How well do first-principles methods describe Cu3SbSe4 (I-42m)?

Poisson's ratio: calculated: r2SCAN0 0.307; PBEsol 0.359; LDA 0.362; MS2 0.349; optB86b-vdW 0.363; PBE 0.344; SCAN 0.342; r2SCAN+D4 0.343; r2SCAN 0.34; r2SCAN+rVV10 0.348; PBE0 0.31; PBE+D3 0.363; vdW-DF-cx 0.367; HSE06 0.306 | experiment: 0.3 (polycrystal, 96.6% dense, 295 K, from measured sound velocities)
Lattice thermal conductivity at 300 K: calculated: PBEsol 4.934 W/(m K); r2SCAN 4.7 W/(m K); PET-OMAD-S (machine-learned potential) 3.708 W/(m K) | experiment: 2.91 W/(m K) (thermal conductivity, polycrystal, 300 K); 3.11 W/(m K) (thermal conductivity, 300 K, total); 3 W/(m K) (thermal conductivity)
Longitudinal speed of sound: calculated: r2SCAN 4.1 km/s; r2SCAN+rVV10, from the elastic constants 4.13 km/s | experiment: 3 km/s (298 K, ultrasound); 3.98 km/s (at room temperature, on a polycrystal of 96.6% density); 3.976 km/s (polycrystal, 96.6% dense, 295 K, sound velocity measurement)
Lattice constant a: calculated: PBE 5.729 Å; revPBE 5.782 Å; AM05 5.641 Å; BLYP 5.861 Å; revPBE+D3 5.61 Å; r2SCAN 5.664 Å; SCAN 5.656 Å; rev-vdW-DF2 5.699 Å; PBE0 5.685 Å; B3LYP 5.797 Å; PBEsol 5.629 Å; LAK 5.775 Å; LDA 5.568 Å; HSE06 5.689 Å | experiment: 5.654 Å; 5.631 Å (permingeatite, natural mineral, minor As on Sb site); 5.649 Å (tetragonal permingeatite, ceramic, XRD)
Lattice constant c: calculated: r2SCAN+D4 11.24 Å; MS2 11.23 Å; PBE0 11.34 Å; vdW-DF-cx 11.25 Å; r2SCANh 11.28 Å; PBE 11.41 Å; HSE06 11.34 Å; revPBE+D3 11.14 Å; LDA 11.05 Å; r2SCAN0 11.28 Å; r2SCAN 11.29 Å; PBEsol 11.2 Å; HSEsol 11.2 Å; OFR2 11.19 Å | experiment: 11.23 Å (permingeatite, natural mineral, minor As on Sb site); 11.243 Å (tetragonal permingeatite, ceramic, XRD); 11.24 Å (polycrystal, 97.8% dense, powder XRD)
Density: calculated: PBEsol 5.875 g/cm³; HSE06 5.68 g/cm³; r2SCAN+rVV10 5.85 g/cm³; PBE 5.573 g/cm³; r2SCAN 5.76 g/cm³ | experiment: 6 g/cm³ (298 K, pycnometric)